Calculated properties

TcSn15Ge31Si16S [P1]
functional: DFT-r2SCAN
bulk modulus: 67 GPa

MgGeO3 ilmenite
functional: DFT-r2SCAN
bulk modulus: 188 GPa
measured: bulk modulus = 195 GPa (ilmenite, diamond-anvil powder XRD)

NbRe2N2 [P6_3/mmc]
functional: DFT-r2SCAN
bulk modulus: 382 GPa

NaGe2N3 [Cmc2_1]
functional: DFT-r2SCAN
bulk modulus: 152 GPa

Lu2YN3 [P-3m1]
functional: DFT-r2SCAN
bulk modulus: 180 GPa

Cu4Nb4Mo3Se14 [R-3]
functional: r2SCAN+rVV10
bulk modulus: 77 GPa

KCuTeO5 [P2_1/m]
functional: r2SCAN+rVV10
bulk modulus: 51 GPa

Hf10InGa3C6Sb [P3m1]
functional: DFT-PBEsol
bulk modulus: 143 GPa

Rb2CuVS4 [Fddd]
functional: r2SCAN+rVV10
bulk modulus: 25 GPa

Hf5N6 [C2/m]
functional: DFT-r2SCAN
bulk modulus: 235 GPa

La2TiVO6 [P2_1/c]
functional: r2SCAN+U
bulk modulus: 165 GPa

MgNb2O6 [C2/m]
functional: DFT-PBEsol
bulk modulus: 111 GPa

Na2AuB5O9 [P2_12_12_1]
functional: DFT-r2SCAN
bulk modulus: 70 GPa

Y4BiSb3 [Pm-3m]
functional: DFT-r2SCAN
bulk modulus: 62 GPa

La2PS [R-3m]
functional: DFT-r2SCAN
bulk modulus: 79 GPa

YPaO4 [Fd-3m]
functional: DFT-r2SCAN
bulk modulus: 202 GPa

CsPrRu4SiAs3 [P4mm]
functional: DFT-r2SCAN
bulk modulus: 71 GPa

LaBO3 [Pnma]
functional: DFT-r2SCAN
bulk modulus: 113 GPa

NiTi9O15 [P-1]
functional: DFT-r2SCAN
bulk modulus: 225 GPa

Zn2Sn2SbP3 [C2]
functional: r2SCAN+rVV10
bulk modulus: 68 GPa

Zr4ON3 [Pm-3m]
functional: DFT-r2SCAN
bulk modulus: 255 GPa

Ti5Al7 [C2/m]
functional: DFT-r2SCAN
bulk modulus: 119 GPa

MgTa2O6 [Pbcn]
functional: DFT-r2SCAN
bulk modulus: 184 GPa
measured: MgTa2O6 (P42/mnm): bulk modulus = 205.8 GPa (powder, high-pressure synchrotron X-ray diffraction)

HgHfO3 [Pnma]
functional: DFT-PBEsol
bulk modulus: 173 GPa